Calculated properties

HfTiNi2Si2 (Cm)
functional: HSE06
calculated band gap: 1.0 eV

Mn2TaS6 (C2/m), two-dimensional (2D) nanosheet, layer count 2
functional: LDA
calculated band gap: 0.0 eV

ReO3 (P6/mmm), (10-10) surface, 9.3 Å film
functional: HSE12s+SOC
calculated band gap: 0.0 eV
expt.: bulk ReO3 (Pm-3m): band gap = 0 eV (metallic, no gap)

(100)-oriented Au4BaAs2 surface (C2/m), thickness t = 12.0 Å
functional: r2SCAN+D3(BJ)-ATM+SOC
calculated band gap: 0.0 eV

LaFeSi2 (R-3m), (11-20) surface, 7.8 Å film
functional: AM05
remark: doubtful
calculated band gap: 0.0 eV

Ta7Nb (I4/mmm), (100) surface, 9.3 Å film
functional: r2SCAN+SOC
calculated band gap: 0.0 eV

(101)-oriented Rh2KP2 surface (I4/mmm), thickness t = 3.7 Å
functional: vdW-DF3-opt1
calculated band gap: 0.0 eV

(010)-oriented Sn2BaTe3 surface (P-1), thickness t = 7.0 Å
functional: HSE12s
calculated band gap: 0.7 eV

LiMgN (F-43m), (110) surface, 3.5 Å film
functional: GW (G0W0@r2SCAN)
calculated band gap: 2.6 eV
expt.: bulk LiMgN (alloy, Fm-3m): band gap = 3.3 eV

(11-20)-oriented AlAuSr2 surface (R3m), thickness t = 4.5 Å
functional: r2SCAN
calculated band gap: 0.0 eV

CmPd3, (111)-oriented slab, thickness ≈ 7 Å
functional: HSE06
remark: not the ground state
calculated band gap: 0.0 eV

HfTi3CrN4 (Cm)
functional: HSE06
calculated band gap: 0.0 eV

InTlF3 (I4/mmm)
functional: HSE06
calculated band gap: 3.7 eV

ZrCoGe (Pnma), (010) surface, 9.7 Å film
functional: optPBE-vdW
calculated band gap: 0.0 eV

K2NiF4-type K2CoF4 (I4/mmm)
functional: HSE06
remark: doubtful: the run may have ended in a false, metastable or unconverged electronic or spin state
calculated band gap: 0.0 eV

(010)-oriented double perovskite CrCa2SbO6 surface, thickness t = 8.3 Å
functional: HSE06
calculated band gap: 0.0 eV

Rh8Ti, (110)-oriented slab, roughly 11 Å in thickness, a {100} face of the cubic parent, outermost rhodium substituted with ruthenium
functional: N12
calculated band gap: 0.0 eV

(010)-oriented CrTi5N6 surface (C2/m), thickness t = 8.9 Å
functional: PBEsol+DMFT
remark: not the ground state
calculated band gap: 0.0 eV

(110)-oriented Pt4Mo surface (I4/mmm), thickness t = 7.7 Å
functional: HSE06
calculated band gap: 0.0 eV

ordered MnAlSi0.75Ge0.25 (I4mm)
functional: optPBE-vdW
calculated band gap: 0.0 eV

(100)-oriented ordered Ge0.25Si0.75 surface (Pmmn), 9.7 Å thick hydrogen-passivated film
functional: HISS
calculated band gap: 2.0 eV

(111)-oriented PdRb2I6 surface (Fm-3m), thickness t = 19.1 Å
functional: HSEsol
calculated band gap: 0.7 eV

(100)-oriented Ti8Si surface (I4/mmm), thickness t = 4.3 Å
functional: WC
calculated band gap: 0.0 eV

CuPd2Ta (P4/mmm)
functional: sX-LDA
calculated band gap: 0.0 eV